Calculated properties

At the HSE06 hybrid DFT level, W2TeSe2S (P3m1, #156) shows a calculated min. direct gap of 1.89 eV and a calculated energy gap including spin-orbit interaction of 1.04 eV.
At the HSE06 hybrid DFT level, Nb2SiTe4 (P21/c, #14) shows a calculated min. direct gap of 0.71 eV and a calculated energy gap including spin-orbit interaction of 0.40 eV. In the lab, it shows a band gap of 0.39 eV (monoclinic layered, 77 K, scanning tunnelling spectroscopy).
At the HSE06 hybrid DFT level, SiO2 (P-1) shows a calculated min. direct gap of 7.48 eV. Experiment gives SiO2 (P42/mnm) an optical gap of 8.75 eV (single crystal, 290 K, optical absorption threshold).
At the HSE06 hybrid DFT level, MoFeSi (F-43m) shows a calculated min. direct gap of 0.97 eV and a calculated energy gap including spin-orbit interaction of 0.29 eV.
According to r2SCAN+rVV10, RuIr3Sb3Te2S3 (R3, #146) has a calculated min. direct gap of 1.40 eV.
According to HSE06 hybrid DFT, Zn2PdO4 (P4122, #91) has a calculated min. direct gap of 3.01 eV.
According to HSE06 hybrid DFT, SnGe2O5 (Pbam, #55) has a calculated min. direct gap of 1.85 eV and a calculated energy gap including spin-orbit interaction of 1.52 eV.
At the HSE06 hybrid DFT level, SrMg2As2 (Pnma, #62) shows a calculated min. direct gap of 2.11 eV.
At the HSE06 hybrid DFT level, Na2Sr4(O2)5 (C2/m, #12) shows a calculated min. direct gap of 3.41 eV and a calculated energy gap including spin-orbit interaction of 3.30 eV.
According to HSE06 hybrid DFT, Na3Ga3As4O12 (I-43d, #220) has a calculated min. direct gap of 5.47 eV.
At the HSE06 hybrid DFT level, RaSnO3 (P63/mmc, #194) shows a calculated min. direct gap of 3.23 eV.
At the HSE06 hybrid DFT level, Na2Se2O5 (P21/m, #11) shows a calculated min. direct gap of 4.05 eV and a calculated energy gap including spin-orbit interaction of 4.00 eV.
According to HSE06 hybrid DFT, 3R-ZrCl2 (R3m) has a calculated min. direct gap of 2.04 eV.
According to HSE06 hybrid DFT, KCuHfS3 (Cmcm) has a calculated min. direct gap of 1.72 eV, a calculated energy gap including spin-orbit interaction of 1.69 eV, a theoretical density of 4.83 g/cm³ and a signed distance to the hull of all other phases (positive above) of -51 meV atom⁻¹. In the lab, KCuHfS3 (Cmcm) shows a band gap of 1.7 eV (powder, diffuse reflectance) and an optical gap of 1.7 eV (roughly, at an unstated temperature, by diffuse reflectance, on a powder).
According to HSE06+D3, CsLiZn3Al2Te7 (P2221) has a calculated min. direct gap of 1.62 eV, a calculated energy gap including spin-orbit interaction of 1.34 eV, a theoretical density of 5.15 g/cm³ and a signed distance to the hull of all other phases (positive above) of 41 meV atom⁻¹.
According to HSE06 hybrid DFT, Lu2Mg3O6 (R3m, #160) has a calculated min. direct gap of 3.93 eV.
According to HSE06 hybrid DFT, Li3BiO4 (P42/mnm) has a calculated min. direct gap of 3.02 eV.
At the r2SCAN meta-GGA level, AgCuO2 (R-3m, #166) shows a calculated min. direct gap of 0.60 eV.
At the HSE06 hybrid DFT level, BiSiAsO6 (P312, #149) shows a calculated min. direct gap of 4.55 eV and a calculated energy gap including spin-orbit interaction of 3.47 eV.
According to HSE06 hybrid DFT, GdFeO3 (gadolinium orthoferrite) (Pnma, #62) has a calculated min. direct gap of 3.63 eV. In experiments on GdFeO3 (Pnma), the band gap is 2.18 eV (powder, UV-vis diffuse reflectance).
According to HSE06 hybrid DFT, RbIn4As3Te2 (P-4m2, #115) has a calculated min. direct gap of 0.73 eV and a calculated energy gap including spin-orbit interaction of 0.62 eV.
At the HSE06 hybrid DFT level, Mg3Se2S (P63/mmc) shows a calculated min. direct gap of 3.58 eV, a theoretical density of 3.73 g/cm³ and a signed distance to the hull of all other phases (positive above) of 36 meV atom⁻¹.
At the HSE06 hybrid DFT level, NaAc3CdO6 (R-3c, #167) shows a calculated min. direct gap of 3.72 eV.
At the HSE06 hybrid DFT level, Sr2B2N3I (P21) shows a calculated min. direct gap of 3.20 eV.
At the HSE06 hybrid DFT level, PbAl2O4 (lead aluminate) (Cmcm, #63) shows a calculated min. direct gap of 4.45 eV.
According to HSE06 hybrid DFT, Sc4N3H3 (P-3m1, #164) has a calculated min. direct gap of 1.04 eV.
At the HSE06 hybrid DFT level, Ca2Pb3O8 (C2/m) shows a calculated min. direct gap of 2.64 eV.
At the HSE06 hybrid DFT level, zinc-blende ZnS (F-43m) shows a calculated min. direct gap of 3.43 eV. In experiments on it, the band gap is 3.66 eV (zincblende, 300 K).
According to HSE06 hybrid DFT, Cu2CdIn2Se5 (Cm, #8) has a calculated min. direct gap of 0.60 eV and a calculated energy gap including spin-orbit interaction of 0.56 eV.
According to HSE06 hybrid DFT, pyrochlore yttrium dititanate has a calculated min. direct gap of 4.52 eV and a calculated energy gap including spin-orbit interaction of 4.50 eV.
At the HSE06 hybrid DFT level, Cs4Li3CuSe2S2 (P-4m2, #115) shows a calculated min. direct gap of 2.82 eV and a calculated energy gap including spin-orbit interaction of 2.72 eV.
At the HSE06 hybrid DFT level, SrRu2O8 (I-4, #82) shows a calculated min. direct gap of 1.37 eV.